{"formula": "rhombohedral Cl1 P1 Pb1 Sn1", "sg": "R3m, #160", "xc": "PBE", "electronic density of states near the Fermi level (within about 0.4 eV) [states/eV per atom]": 0.077}
{"formula": "L10 NiFe", "sg": "P4/mmm", "xc": "PBEsol", "atomic volume [Å^3/atom]": 11, "measured": "volume = 11.49 Å³/atom (diffraction)"}